First-principles data

## LiFe6Ge4 [R-3m], (10-11)-oriented surface, slab thickness = 8.4 Å
PET-OMat-S (machine-learned potential) results
remark: not the ground state
surface energy γ: 1.46 J/m²

## ordered MgCl1.5Br0.5 [P-6m2], (11-20)-oriented surface, slab thickness = 10.8 Å
revTPSS results
remark: doubtful: it includes the strain energy of another functional's geometry
surface energy γ: 0.01 J/m²

## Hf2CSi [Imm2], B substituting for C, 1 in 8
r2SCAN meta-GGA results
unit-cell edge length a: 3.126 Å
cell length b: 7.554 Å
unit-cell edge length c: 4.960 Å
mean dopant-site bond length (CN = 2): 2.076 Å
per-atom volume change ΔV/V_0: 0.821 %

## GaScO3 [P3m1], sheet, 4 layers
GGA-PBEsol results
remark: doubtful: the k-mesh, or the interpolation on it, may be too coarse
workfunction: 4.41 eV

## ZnI2 [P42/nmc], sheet, 3 layers
DFT-LDA results
electron affinity: 3.58 eV

## WSiC2 [P3m1]
GGA-PBE results
unit-cell edge length a: 3.113 Å
unit-cell edge length c: 5.619 Å
density: 8.309 g/cm3
⟨d_NN⟩: 1.944 Å
shortest interatomic distance: 1.890 Å

## Al2PSb [P-4m2], neutral Sb-on-P antisite, 32-atom cell, from the pure elements
GGA-PBEsol results
remark: doubtful: it includes the strain energy of another functional's geometry
E_f: 0.58 eV

## Mg5Zn2O7 [C2/m]
rigid-ion Morse (force field) results
B_0: 174 GPa

## HfNi2Si2 [I4/mmm], (100)-oriented surface, slab thickness = 7.5 Å
SevenNet-0 (machine-learned potential) results
surface energy γ: 1.71 J/m²

## CuPt-type In0.5Ga0.5As, (11-20)-oriented surface, slab thickness = 4.2 Å
HSEsol results
calculated band gap: 2.17 eV
measured: In0.5Ga0.5As (alloy, F-43m): band gap = 0.72 eV (polycrystal, 300 K, direct, n = 5e16 to 2.5e18 cm-3, photoconductivity)

## ordered ZnTe0.25Se0.5S0.25 [P-42m]
r2SCAN meta-GGA results
unit-cell edge length a: 5.703 Å
unit-cell edge length c: 5.724 Å
density: 5.165 g/cm3
⟨d_NN⟩: 2.427 Å
average nearest-neighbor distance around Zn (CN = 4): 2.475 Å

## CaMgTe2 [P3m1], (11-20)-oriented surface, slab thickness = 11.8 Å
GGA-PBEsol results
surface energy γ: 0.30 J/m²

## TiW3 [C2/m], (100)-oriented surface, slab thickness = 13.4 Å
DFT-LDA results
electronic DOS in a window of about ±0.2 eV centered on the Fermi energy: 0.877 states/eV per atom

## Zn3S2Se [R3m], (11-20)-oriented surface, slab thickness = 7.7 Å
DFT-LDA results
remark: doubtful: it includes the strain energy of another functional's geometry
surface energy γ: 0.63 J/m²

## ordered GaTe0.25Se0.25S0.5 [Cm]
DFT-LDA results
calculated band gap: 0.86 eV

## VMoWNbO8 [Pmmm]
r2SCAN meta-GGA results
remark: doubtful
heat of formation: -2.34 eV per atom

## CaHfPt2 [Amm2], (010)-oriented surface, slab thickness = 8.5 Å
DFT-LDA results
⟨d_NN⟩: 2.690 Å
film thickness (nucleus to nucleus): 7.126 Å
shortest interatomic distance: 2.607 Å

## ordered Li2Ge0.5Si0.5S3 [Cm], neutral missing S atom (v_S) (site 3 of 4), 36-atom cell, chemical potentials of the pure elements
MS2 results
remark: doubtful: it includes the strain energy of another functional's geometry
E_f: 2.96 eV

## TaW2MoP4 [Pmm2], Nb substitutional on W (Nb_W) (site 2 of 2), 25% Nb-doped
GGA-PBEsol results
electronic DOS in a window of about ±0.4 eV centered on the Fermi energy: 0.424 states/eV per atom

## AgAl [P2/m], (100)-oriented surface, slab thickness = 8.6 Å
PET-MAD-S 1.6 (machine-learned potential) results
surface energy γ: 1.06 J/m²

## ordered HfS0.5Se1.5 [C2/m], 2D sheet, number of layers: 1
r2SCAN meta-GGA results
calculated band gap: 0.88 eV
measured: bulk HfS0.5Se1.5 (alloy, P-3m1): band gap = 1.35 eV (300 K, optical absorption edge)

## ordered PbZr0.5Ti0.5O3 [Amm2], (010)-oriented surface, slab thickness = 8.0 Å
HSEsol results
electron affinity: 2.43 eV

## ordered Hf0.25Ti0.75N [Pmmm], P substitutional on N (P_N) (site 2 of 3), 6.25% P-doped
GGA-PBEsol results
electronic DOS in a window of about ±0.4 eV centered on the Fermi energy: 0.400 states/eV per atom

## TiGeSi2N4O2 [P1]
GGA-PBE results
static relative permittivity: 8.0

## In4TeS3, sheet
GGA-PBEsol results
E_mix (reference: InS and InTe sheets of the same type): 6.912 meV/atom

## ordered Sr0.5Ba0.5H2 [P4/mmm], (101)-oriented surface, slab thickness = 7.1 Å
HSEsol results
calculated band gap: 2.70 eV

## ordered Hf0.5Zr0.5S1.5Te0.5, neutral antisite Te on the S sublattice (Te_S) (site 2 of 3) in a sheet, 36-atom cell, chemical potentials of the pure elements
GGA-PBEsol results
E_f: 1.19 eV

## W, thin (110)-oriented layer, thickness of about 11 Å, with substitution of the outermost W by Nb
GGA-PBE results
electronic DOS in a window of about ±0.2 eV centered on the Fermi energy: 0.672 states/eV per atom

## ordered Cd0.5Zn0.5S [P6_3mc], neutral antisite Cd on the Zn sublattice (Cd_Zn), 32-atom cell, chemical potentials of the pure elements
GGA-PBE results
E_f: 0.27 eV

## In5P2As2Sb [Imm2], (100) surface, 4.4 Å film
PBE+D3(BJ) results
electron affinity: 3.53 eV

## 4H-GaSe
GLLB-SC results
hole effective mass (harmonic mean over directions): 0.324 m_0
measured: GaSe (P63mc): hole mass = 2.16 m_e (film, 1 layer, in the basal plane, room-temperature ARPES)

## ZrSn2S6 [C2/m], 2D sheet, layer count 2
PBE+D3(BJ) results
valence band maximum below the vacuum level: 6.57 eV